First-principles data

Q: What does r²SCAN give for the Ta-Mn-In compound Ta$_{2}$MnIn (P4/mmm)?
A: The computed band gap is 0.0 eV.

Task: estimate the LAK result for Cd2MgS3 (Cc).
Answer: computed band gap 2.6 eV

Q: What does HISS give for PdSeO$_{3}$ (C2/m)?
A: The computed band gap is 3.6 eV.
Measurements on PdSeO3 (P21/m) find an optical gap of 2.71 eV (nanostructure, 2 layers, UV-vis absorption).

Task: estimate the GGA-PBEsol result for the Zr-Rh-Zn compound ZrRh$_{3}$Zn$_{2}$ (P-3m1).
Answer: computed band gap 0.0 eV

Task: estimate the r2SCAN+rVV10 result for potassium lead tungsten oxide (K$_{2}$PbW$_{2}$O$_{8}$) (R-3m).
Answer: computed band gap 4.3 eV

Q: What does r²SCAN give for vanadium hafnium niobium carbide (VHfNbC$_{3}$) (P3m1)?
A: The computed band gap is 0.0 eV.

Task: estimate the HSE06+D3 result for a two-dimensional crystal of Bi$_{2}$S$_{2}$Te (R3m) (1L).
Answer: computed band gap 1.6 eV

Task: estimate the PBEsol+SOC result for a (11-20)-oriented surface of strontium rhodium fluoride (SrRhF$_{6}$) (R-3m) (3.6 Å thick).
Answer: computed band gap 0.2 eV

Q: What does HSE06 give for the (11-20) surface of Zr4GeC2S (P-6m2) (6.7 Å film)?
A: The computed band gap is 0.0 eV.

Q: What does PBEsol+DMFT give for 1T-VS$_{2}$ (P-3m1)?
A: The computed band gap is 0.0 eV.

Q: What does SG4 give for a sheet of PtTe2 (P63mc) (3 layers)?
A: The computed band gap is 0.0 eV.
Experiment gives PtTe2 (1T monolayer, P-3m1) a band gap of 0.51 eV (monolayer, film, scanning tunneling spectroscopy).

Task: estimate the HSE06 result for Cu5Pd3Sn3 (Cm).
Answer: computed band gap 0.0 eV

Task: estimate the HSEsol result for Pd2AgCuIn (R3m).
Answer: computed band gap 0.0 eV

Task: estimate the PBEsol+DMFT result for the (11-20) surface of Ni2AuInSb (P3m1) (8.5 Å film).
Answer: computed band gap 0.0 eV

Task: estimate the vdW-DF3-opt2 result for a (11-20)-oriented surface of In-Ga-Bi compound InGa$_{4}$Bi (P6/mmm) (9.5 Å thick).
Answer: computed band gap 0.0 eV

Task: estimate the r2SCAN+rVV10 result for ordered Mn$_{3}$Si$_{0.25}$Ge$_{0.75}$ (Pm-3m).
Answer: computed band gap 0.0 eV